Simulation summary

Fr2AgAsCl6 (Fm-3m), -1.2% biaxial strain in the (001) plane / r2SCAN meta-GGA / computed energy gap: 1.5 eV
SnZrI6 (R-3) / rSCAN / computed energy gap: 1.3 eV
HfNbNi (P4/nmm) / HISS / computed energy gap: 0.0 eV
HfTiSe4 (C2/m), on the lattice of HfSnSe4 / rVV10 / computed energy gap: 0.0 eV
cooperite (PtS), +0.75% shear strain between [001] and [100] / MGGAC / computed energy gap: 1.2 eV [experiment: unstrained PtS (P42/mmc): band gap = 0.64 eV (thermal gap)]
rutile WO2 (P42/mnm), +1% biaxial strain in the (100) plane, other dimensions held / TM / computed energy gap: 0.0 eV
HfTiSn2C4 (P3m1), -3% biaxial strain in the (11-20) plane, other dimensions held / GW (G0W0@r2SCAN) / computed energy gap: 1.8 eV
Hf2N2S (P-3m1), at 2 GPa / HSE06 hybrid DFT / computed energy gap: 1.8 eV
Al3P2As (Imm2), +1.5% biaxial strain in the (100) plane, other dimensions held / B1WC / computed energy gap: 2.2 eV
Ba2SrPbTe3S (Pm) / HSE06 hybrid DFT / computed energy gap: 2.6 eV
fergusonite YNbO4 (C2/c) / RS-DDH / computed energy gap: 5.8 eV [experiment: optical gap = 4.4 eV (at an unstated temperature, from Tauc plots of transmittance, on a single crystal)]
SnGe7Pb4 (P3m1) / HISS / computed energy gap: 0.0 eV